When rocksalt lanthanum monoselenide (at 3 GPa) is calculated with rev-vdW-DF2 (remark: without LO-TO splitting), the highest-frequency Γ mode without LO–TO splitting is 195 cm⁻¹.
When Au3Ag3Sn2 [Pm] is calculated with PET-OMat-S (machine-learned potential) (remark: without LO-TO splitting), the highest-frequency Γ mode without LO–TO splitting is 168 cm⁻¹.
When tetragonal ordered LiCl0.2Br0.8 [I4/mmm, no. 139] is calculated with PBE (remark: without LO-TO splitting), the highest-frequency Γ mode without LO–TO splitting is 343 cm⁻¹.
We ran PBE on tetragonal NaAgO [I4/mmm, no. 139] (+2% uniaxial strain along [001], other dimensions held) (remark: without LO-TO splitting) and found that its highest-frequency Γ mode without LO–TO splitting is 480 cm⁻¹.
We ran PET-OMat-S+D3(BJ) (machine-learned potential) on tetragonal CsNaPb2Br6 [P4/mmm, no. 123] (remark: without LO-TO splitting) and found that its highest-frequency Γ mode without LO–TO splitting is 152 cm⁻¹.
We ran PBEsol on trigonal ordered Mg0.5Zn0.5O [P3m1, no. 156] (+3% uniaxial strain along [0001]) (remark: without LO-TO splitting) and found that its highest-frequency Γ mode without LO–TO splitting is 526 cm⁻¹.
We ran PET-MAD-S 1.6+D3(BJ) (machine-learned potential) on trigonal GeSSe [P3m1, no. 156] (remark: without LO-TO splitting) and found that its highest-frequency Γ mode without LO–TO splitting is 378 cm⁻¹.
We ran PBEsol on trigonal Sc2YN3 [P-3m1, no. 164] (remark: without LO-TO splitting) and found that its highest-frequency Γ mode without LO–TO splitting is 614 cm⁻¹.
When cubic disodium oxide [Pn-3m, no. 224] (on the lattice of Ag2O) is calculated with PBE+D3 (remark: without LO-TO splitting), the highest-frequency Γ mode without LO–TO splitting is 548 cm⁻¹.
When cubic PtIrSi [F-43m, no. 216] is calculated with MACE-MPA-0 (machine-learned potential) (remark: without LO-TO splitting), the highest-frequency Γ mode without LO–TO splitting is 183 cm⁻¹.
When zincblende gallium(III) arsenide [F-43m, no. 216] (+2% biaxial strain in the (110) plane) is calculated with Tersoff (force field) (remark: without LO-TO splitting), the highest-frequency Γ mode without LO–TO splitting is 338 cm⁻¹. Experiment gives unstrained GaAs (F-43m) a highest zone-centre phonon of 269.1 cm⁻¹ (polycrystal, 295 K, micro-Raman).
We ran PET-OMAD-S (machine-learned potential) on Pd2LiBi [Fm-3m] (remark: without LO-TO splitting) and found that its highest-frequency Γ mode without LO–TO splitting is 308 cm⁻¹.
We ran PBE on θ-TaN [P-6m2] (-1.2% biaxial strain in the (0001) plane) (remark: without LO-TO splitting) and found that its highest-frequency Γ mode without LO–TO splitting is 543 cm⁻¹.
When LiBeAs [P4/nmm] (+2.25% biaxial strain in the (110) plane, other dimensions held) is calculated with SevenNet-0 (machine-learned potential) (remark: without LO-TO splitting), the highest-frequency Γ mode without LO–TO splitting is 468 cm⁻¹.
We ran PBE on rhombohedral KLiTa2O6 [R3m, no. 160] (remark: without LO-TO splitting) and found that its highest-frequency Γ mode without LO–TO splitting is 903 cm⁻¹.
We ran PET-OMat-S (machine-learned potential) on trigonal HfTa2N3 [P-3m1, no. 164] (remark: without LO-TO splitting) and found that its highest-frequency Γ mode without LO–TO splitting is 530 cm⁻¹.
When ScBP2 [C2/m] is calculated with PET-MAD-S 1.6 (machine-learned potential) (remark: without LO-TO splitting), the highest-frequency Γ mode without LO–TO splitting is 773 cm⁻¹.
When hexagonal TaMoSe4 [P-6m2, no. 187] (+3% biaxial strain in the (0001) plane) is calculated with PBE+D3(BJ) (remark: without LO-TO splitting), the highest-frequency Γ mode without LO–TO splitting is 318 cm⁻¹.
When trigonal InGaSSe [P3m1, no. 156] (+3.6% biaxial strain in the (0001) plane) is calculated with LDA (remark: without LO-TO splitting), the highest-frequency Γ mode without LO–TO splitting is 289 cm⁻¹.
When L10 FePt [P4/mmm] is calculated with PBEsol (remark: without LO-TO splitting), the highest-frequency Γ mode without LO–TO splitting is 239 cm⁻¹.
We ran MACE-MPA-0+D3(BJ) (machine-learned potential) on hexagonal Lu2InGaO6 [P-6m2, no. 187] (remark: without LO-TO splitting) and found that its highest-frequency Γ mode without LO–TO splitting is 678 cm⁻¹.
When orthorhombic ordered Si0.5Ge0.5 [Pmm2, no. 25] is calculated with GFN1-xTB (tight binding) (remark: without LO-TO splitting), the highest-frequency Γ mode without LO–TO splitting is 403 cm⁻¹. Measurements on Si0.5Ge0.5 (diamond-type random alloy, Fd-3m) find a highest zone-centre phonon of 490 cm⁻¹ (film, 300 K, Raman scattering).
When chalcopyrite AIS [I-42d, no. 122] (-3% biaxial strain in the (110) plane) is calculated with PBEsol (remark: without LO-TO splitting), the highest-frequency Γ mode without LO–TO splitting is 324 cm⁻¹.
When tetragonal Co3Ni2Si10 [I4/mmm, no. 139] is calculated with MACE-MPA-0 (machine-learned potential) (remark: without LO-TO splitting), the highest-frequency Γ mode without LO–TO splitting is 364 cm⁻¹.